Calculated properties

Formula  Space group  Case  Theory  Computed energy band gap [eV]  expt.
AuInI2  C2/m, #12  +1% uniaxial strain along [100], other dimensions held  HSE06  1.32  -
Zn2Mg3Te5  I-4m2, #119  -  LDA  1.66  -
Ru2PtAl3  Cmmm  -  HSE06  0.00  -
Hg2Cd3S4Te  R3m, #160  -  PBEsol  0.00  -
ZrHf3N3  R3m, #160  -  HSE06  0.00  -
AlHg2CuSeS3  Cm, #8  -  mBJ  0.73  -
GaAl3Si2O10  Pnn2, #34  -  PBEsol  4.42  -
GaAl2B2P5  Cm, #8  +1.5% uniaxial strain along [010]  rSCAN  0.90  -
B2NP  I-42d, #122  -  PBEsol  2.21  -
GaIn5S8  I-4, #82  at 4 GPa  HSE06  0.00  -
Ta3C2  R-3c, #167  -  r²SCAN+SOC  0.00  -
MoP  P63/mmc  -  HSE06  0.00  MoP (P-6m2): band gap = 0 eV (a metal, no gap)
Cu3Pd  Cmcm, #63  on the lattice of PdZn3  r2SCAN  0.00  unstrained Cu3Pd (Fm-3m): band gap = 0 eV (a metal, no gap)
MgLaAgSi2  F222  -  LDA  0.00  -
Sn2Be2PAs3  C2, #5  -  r2SCAN  0.99  -
Lu2LaF3At6  Cm, #8  -  optB88-vdW  2.10  -
nitratine (NaNO3)  R-3c  -  HSE06  5.10  -
TaFePtPd  I-4m2  +1% biaxial strain in the (001) plane  HSEsol  0.00  -
copper aluminum disulfide  P4_2/m, #84  -  DD-r²SCANH  4.94  CuAlS2 (chalcopyrite): band gap = 3.5 eV (approximate)
Cd2CaO3  P-3m1, #164  -  LDA  1.02  -
InZnF6  R-3, #148  +1.8% shear strain between [0001] and [1-100]  PBEsol  0.00  -
Al2Ga2InP5  I-4m2, #119  on the lattice of InGa2Al2As5  PBEsol  0.96  -
In2Ca3As4  C2/m, #12  -  SOGGA11  0.79  -
MoRuSi  I4mm  -  HSE06  0.00  -